{"formula": "Hf11C8Cl6", "sg": "No. 156", "xc": "r2SCAN", "volume [Å³ per atom]": 16}
{"formula": "ScMoB4", "sg": "No. 55", "xc": "r2SCAN", "volume [Å³ per atom]": 10}
{"formula": "TaV3O4(PO4)4", "sg": "No. 79", "xc": "r2SCAN+U", "volume [Å³ per atom]": 11}
{"formula": "RaN4", "sg": "Pnma", "xc": "r2SCAN", "volume [Å³ per atom]": 17}
{"formula": "InSn", "sg": "No. 109", "xc": "r2SCAN", "volume [Å³ per atom]": 28}
{"formula": "CaSn5", "sg": "No. 164", "xc": "r2SCAN", "volume [Å³ per atom]": 27}
{"formula": "Sr3WO6", "sg": "I41", "case": "no spin", "xc": "r2SCAN+U", "volume [Å³ per atom]": 14}
{"formula": "Sc6ZrTe9", "sg": "No. 162", "xc": "PBEsol", "volume [Å³ per atom]": 27}
{"formula": "ordered Sn0.5Si0.5As", "sg": "No. 156", "xc": "r2SCAN+rVV10", "volume [Å³ per atom]": 26}
{"formula": "Ga2TeSe2", "sg": "No. 44", "xc": "HSE06+D3", "volume [Å³ per atom]": 26, "experiment": "Ga2TeSe2 (I41md): volume 28.26 Å³/atom (diffraction)"}
{"formula": "VMn5Al2Si10", "sg": "P2", "xc": "r2SCAN", "volume [Å³ per atom]": 12}
{"formula": "LuTiN2", "sg": "R-3m", "xc": "r2SCAN", "volume [Å³ per atom]": 11}
{"formula": "cubic Li3Bi", "sg": "Fm-3m", "xc": "r2SCAN+rVV10", "volume [Å³ per atom]": 19}
{"formula": "ordered Ba0.5Ca0.5Au2", "sg": "No. 191", "xc": "r2SCAN", "volume [Å³ per atom]": 25}
{"formula": "KNa2Pb3Mg3In3Se12", "sg": "I222", "xc": "r2SCAN", "volume [Å³ per atom]": 25}
{"formula": "Sc4C3", "sg": "No. 220", "xc": "r2SCAN", "volume [Å³ per atom]": 13}